DFT results

| Formula | Space group | Theory | V/N [Å3/atom] | experiment |
|---|---|---|---|---|
| GdKCs₂F₆ | I4/m | DFT (r2SCAN) | 21 | - |
| full-Heusler TiFe₂Ge | Fm3̄m | DFT (r2SCAN) | 12 | - |
| ordered Sr₃BiAs₀.₅P₀.₅ | P2₁/c | r2SCAN+rVV10 | 38 | - |
| CsFePO4 | P21 | r2SCAN+U | 17 | - |
| Zn₂FeP₂O₈ | P1̄ | r2SCAN+U | 12 | - |
| AlFe₂Ge | P4/mmm | DFT (r2SCAN) | 12 | - |
| CaV2O4 | P1 | r2SCAN+U | 12 | CaV2O4 (Pnma): volume 10.54 Å³/atom (diffraction) |
| Sr2ZrIrO6 | P21/c | DFT (r2SCAN) | 13 | - |
| CaMnO2 | Pmmn | r2SCAN+U | 12 | - |
| AgAcTeSe | R3̄m | r2SCAN+rVV10 | 31 | - |
| Fr₅H₃Br₂ | C2/m | r2SCAN+rVV10 | 40 | - |
| In₂Pd₃La | Pnma | DFT (r2SCAN) | 20 | - |
| MgBa₂F₆ | P2₁/c | DFT (r2SCAN) | 17 | - |
| CaZnF4 | Cmc21 | DFT (r2SCAN) | 13 | CaZnF4 (I41/a): volume 13.00 Å³/atom (diffraction) |
| ScRu4Ge3 | I4/mmm | DFT (r2SCAN) | 14 | - |
| MgCaB₁₂ | P4/mmm | DFT (r2SCAN) | 10 | - |
| CsCuF3 | I4/mcm | r2SCAN+U | 16 | - |
| RuMn₃Sc₂ | C2/m | DFT (r2SCAN) | 16 | - |
| PbTl₃Cs₃Br₈ | R3̄m | r2SCAN+rVV10 | 43 | - |
| Pb₄Tl₃ | I4/mmm | DFT (r2SCAN) | 31 | - |
| Al₅Ba₅Sb | P6̄m2 | DFT (r2SCAN) | 32 | - |
| URb₂I₆ | P2₁/c | r2SCAN+U | 48 | - |
| K2NaCu2Br6 | C2/m | r2SCAN+rVV10 | 30 | - |
| In₃Pd₅ | Cmmm | DFT (r2SCAN) | 17 | In3Pd5 (Pbam): volume 16.35 Å³/atom (diffraction) |